Calculated properties

compound, space group, case, method, remark, result, measured
CuZn3Sn2, Pmm2, +1.5% biaxial strain parallel to (100), SevenNet-0 (machine-learned potential), -, volume 20 A^3/atom, -
Ag2PbGeTe4, Ama2, -2.4% biaxial strain in the (001) plane, PET-OMat-S (machine-learned potential), -, strain energy 4.721 meV/atom; mean in-plane stress (negative in compression) -0.987 GPa, -
LuAgSn, P-62m, -, DFT-PBEsol, -, density of electronic states g(E) within roughly 0.2 eV on either side of the Fermi level 0.144 states/eV per atom, -
PdHgP4, Pc, -, DFT-PBEsol, -, formation enthalpy -0.1 eV/atom, -
AsNbO4, Pna2_1, -, GLLB-SC, -, calculated bandgap 4.8 eV, -
calcium fluoride, P4_2/mnm, -, PBE+D3(BJ), -, energy relative to the Pnma phase 63.95 meV/atom, -
barium yttrium tantalate, P4/mmm, -, DFT-PBE, -, calculated bandgap 2.5 eV, "Ba2YTaO6 (Fm-3m): band gap = 4.6 eV (powder, diffuse reflectance)"
SnSi5C6, P3m1, "(0001) biaxial strain, ε_∥ = +2.4%, ε_⊥ = 0", GFN1-xTB (tight binding), -, average electron effective mass 0.81 m_0, -
ordered AlP0.5Sb0.5, R3m, -, HSE06@PBE, -, calculated smallest direct gap 1.044 eV, -
Al3NP2, P3m1, -, DFT-HSE06, -, calculated smallest direct gap 0.868 eV, -
CrMoN2, P3m1, "uniaxial ε_[1-100] = -3%, ε_⊥ = 0", DFT-PBE, -, "density of electronic states g(E) within roughly 0.4 eV on either side of the Fermi level 0.533 states/eV per atom; strain energy 14.78 meV/atom; uniaxial stress (+ tensile, − compressive) -17.59 GPa", -
Lu2Sc2Si3, P-6m2, at 4 GPa, DFT-PBEsol, -, a 4.410 angstrom; cell length c 9.638 angstrom; density ρ 5.360 g cm⁻³; ⟨d_NN⟩ 2.574 angstrom; d_min(Si–first shell) 2.410 angstrom; d_max from Si to its first coordination shell 2.644 angstrom, -
ordered Ta0.5Nb0.5C, P4/mmm, at p = 10 GPa, PET-OMat-S (machine-learned potential), -, volume 11 A^3/atom, -
Y4Fe3Rh6Si5, R-3m, -, DFT-PBE, -, highest spin magnetic moment among all atomic sites 0.990 μB, -
WMoSe4, -, "sheet, -0.75% uniaxial strain in its plane, at right angles to a shortest lattice vector", HSE06@PBE, -, ionization potential 5.3 eV, -
Fe2Co3Ni3, P-4m2, +1.5% biaxial strain parallel to (001), DFT-PBEsol, -, strain along the (001) plane normal -1.849 %, -
ordered W0.5Mo0.5Co3, P-6m2, -, PET-OMat-S (machine-learned potential), without LO-TO splitting, highest-frequency Γ mode without LO–TO splitting 292 cm^-1, -
Cu3Au3Sn2, R-3m, -, r²SCAN+rVV10, doubtful: it includes the strain energy of another functional's geometry, formation enthalpy 0.1 eV/atom, -
Al2O3, R-3, -, PBE+D3, doubtful: it includes the strain energy of another functional's geometry, formation enthalpy -3.0 eV/atom, "Al2O3 (α, R-3c): formation enthalpy = -1675.7 kJ/mol"
TiNb, Cmmm, -, DFT-PBE, -, bulk modulus K 138 GPa, -
ordered InSe0.75S0.25, P3m1, -, PET-OMat-S+D3(BJ) (machine-learned potential), without LO-TO splitting, highest-frequency Γ mode without LO–TO splitting 258 cm^-1, -
Si2GeO6, C2, "(001) biaxial strain, ε_∥ = +3.6%, ε_⊥ = 0", rigid-ion Morse (force field), -, strain energy 7.723 meV/atom; mean in-plane stress (negative in compression) 2.379 GPa, -
scheelite RbO4I, -, -, DFT-PBE, -, calculated smallest direct gap 2.483 eV, -
Li2VO3, Cc, alternating spin-up and spin-down (001) planes, r²SCANh, -, highest spin magnetic moment among all atomic sites 0.765 μB, -
Ti4V3MoN4, Pmm2, +1.5% biaxial strain parallel to (010), DFT-PBEsol, -, density of electronic states g(E) within roughly 0.4 eV on either side of the Fermi level 0.722 states/eV per atom; strain energy 7.695 meV/atom; mean in-plane stress (negative in compression) 6.783 GPa, -
Mg2GaAl3O8, C2/m, -, PBEsol+D3, doubtful: it includes the strain energy of another functional's geometry, formation enthalpy -2.8 eV/atom, -
Sc3PbC, Pm-3m, -, PET-OMat-S (machine-learned potential), -, polycrystalline longitudinal sound velocity 5.649 km s⁻¹; v_t (polycrystal) 3.512 km s⁻¹; Debye temperature from elastic constants 431.9 K, -
Zn2PCl, P3m1, -, DFT-HSE06, -, calculated bandgap 0.4 eV, -
Nb3MoCrN5, P3m1, at p = 9 GPa, DFT-PBEsol, -, volume 10 A^3/atom, -
PtCu2, C2/m, +3% biaxial strain parallel to (001), PET-MAD-S 1.6 (machine-learned potential), -, volume 13 A^3/atom, -
Nb4Zn3In6Si3, Pmm2, -, DFT-PBEsol, -, volume 17 A^3/atom, -
half-Heusler ScNiBi, -, -0.8% biaxial strain parallel to (001), SevenNet-0 (machine-learned potential), -, minimum optical phonon frequency ω_min at the Γ point (imaginary modes negative) 137.6 cm^-1, -